First-principles data

- Na2HgO2 in I4/mmm: r²SCAN electronic contribution to the dielectric constant 3.45, frequency of the lowest-lying optical mode 115 1/cm, max. Gamma-point phonon frequency (incl. LO/TO splitting) 693 1/cm, ν(Na) for oscillation in unison with its own images 196 1/cm
- tetragonal indium(II) telluride in I4/mcm: the learned potential PET-MAD energy above the crystal of the lowest-lying other structure found after optimizing both solely with an ML potential -93 meV per atom
- Ho9Ti6TaO28 in R-3m: r²SCAN atomic volume 11.9 Å³/atom
- KSb₃O₄Cl₂ in Amm2: r²SCAN+rVV10 theoretical band gap Eg 2.41 eV
- TeSe₂ in P-3m1: r²SCAN with spin-orbit coupling E_inv (r2SCAN, negative for inverted bands) -0.26 eV
- Pt₃Ga₅As in I-4m2, wavelength: 633, thickness: 10: GGA-PBEsol CIELAB chroma 9, planar-surface αs 31 %, visible light transmittance of a 10 nm thick film 30 %, bandwidth of hyperbolic dispersion 0.00 eV
- LiMg₂In₃ in Pmma: r²SCAN, from the optical spectrum free-carrier plasma frequency ωp 6.69 eV
- Ca₂RuH₄ in I4/mmm: r²SCAN ΔHf -0.57 eV per atom
- CeRu₂Ga₂B in P4/mmm: r²SCAN ΔHf -0.66 eV per atom
- Cs₃InSe₃ in P6₃/m: r²SCAN highest Γ-point phonon frequency without LO–TO splitting 240 1/cm, frequency of the most intense IR-active mode 240 1/cm, strongest IR peak intensity normalized to the sum of all IR intensities 49 %, integrated intensity of the strongest infrared band 281 km/mol per formula unit, volume-normalized sum of all IR mode intensities 1.66 km/mol per Å³
- Ba2Si3O8 in P21/c: r²SCAN ΔHf -3.20 eV per atom [experiment: formation enthalpy -1000.2 kcal/mol (298 K)]
- CH2N2 in P21: r²SCAN theoretical density 1.57 g cm⁻³, E_hull (compound itself excluded from the hull) 69 meV per atom, atomization energy per atom 4.50 eV per atom
- Nb2Ir2SnSb in P-4m2: r²SCAN total magnetic moment per atom 0.15 μ_B/atom
- PbSn11N16 in P-4m2, temperature: 300, bands: hse06, carriers: electrons, doping: 19: AMSET (r²SCAN's bands fitted to HSE06's, with spin-orbit coupling) fraction of electron scattering due to polar phonons in the pure crystal at 300 K 94 %, Fröhlich scattering rate for electrons in the pristine material at 300 K 5.9 per ps, electron conductivity σn at 300 K (10¹⁹ electrons/cm³, AMSET) 1107 S/cm, AMSET thermopower at n = 10¹⁹ cm⁻³ and T = 300 K -74 uV/K
- NaZn₂ScO₄ in P-3m1: HSE atomic volume 11.8 Å³/atom
- NaCl-type yttrium(III) phosphide: r²SCAN+rVV10 atomic volume 22.7 Å³/atom [experiment: volume 22.69 Å³/atom (diffraction)]
- Hf₆Be₂₂B in Fm-3m: r²SCAN highest Γ-point phonon frequency without LO–TO splitting 646 1/cm, frequency of the lowest-lying optical mode 116 1/cm, root mean square phonon frequency ω_rms 447 1/cm
- Rb₂PdO₂ in Immm: GGA-PBEsol position of the strongest infrared absorption line 449 1/cm, integrated intensity of the strongest infrared band 1287 km/mol per formula unit, volume-normalized sum of all IR mode intensities 21.68 km/mol per Å³, strongest IR peak intensity normalized to the sum of all IR intensities 68 %, highest Γ-point phonon frequency without LO–TO splitting 503 1/cm
- K₂CuP in Cmcm: DD-r²SCANH with spin-orbit coupling theoretical band gap Eg 2.28 eV
- Ba₂N (dibarium nitride) in R-3m: r²SCAN+rVV10, for the best-conducting or the mean polarisation photon energy at which the interband ε2 reaches 1 for the best-conducting or the mean polarization 0.32 eV
- K₃AsO₃ in P2₁3, temperature: 300: Boltzmann equation in PET-MAD, on a structure that the potential relaxed and DFT didn't off-diagonal share of the lattice thermal conductivity at 300 K in an MLIP-based BTE calculation 43 %, τ_4ph⁻¹/τ_tot⁻¹ for heat-carrying phonons at T = 300 K (machine-learned potential, Boltzmann equation) 17 %, thermal-conductivity-weighted median phonon mean free path at 300 K from the BTE with a machine-learning interatomic potential 8.3 nm
- TlCl in Cmcm: r²SCAN+rVV10 εs 19.5 [experiment: TlCl (Pm-3m): static permittivity 32.7 (293 K)]
- AlB2-type hafnium diboride: r²SCAN atomic volume 9.9 Å³/atom [experiment: volume 9.90 Å³/atom (diffraction)]
- Tl₂BaS₂ in R-3m: r²SCAN+rVV10 atomic volume 30.9 Å³/atom
- ZnBeF₄ (zinc fluoroberyllate) in I4₁/a: r²SCAN atomic volume 9.4 Å³/atom
- Tm₂Cd₄Zn₃ in C2/m: PBEsol, Reuss's bound at 300 K PBEsol-calculated K_Reuss at 300 K 68.8 GPa
- LaGaTeO₆ in P312, start: r²SCAN: G0W0@r²SCAN minimum direct G0W0 band gap (r2SCAN starting point) 6.10 eV, difference between the direct and fundamental band gaps (G0W0 from r2SCAN) 0.15 eV
- Na₃Nb₃O₆(BO₃)₂ in P-62m: r²SCAN with independent particles and HSE06's gap, at 589 nm double refraction at 589 nm (if that is longer than the direct-gap wavelength) 0.081, n at 589 nm (for ħω < direct Eg) 2.05
- HBO₂ (metaboric acid) in Cc: r²SCAN+rVV10 total magnetic moment per atom 0.00 μ_B/atom
- Mg₂Ni₃Si Laves phase: PBEsol, Reuss's bound at 300 K PBEsol-calculated K_Reuss at 300 K 131.8 GPa
- double perovskite Cs2NaSbCl6 in Fm-3m: r²SCAN, averaged at 300 K ⟨mh*⟩ 2.694 m0
- Ra₂Pd₂Ag in Immm: linear response in PBEsol electron-phonon coupling constant 0.30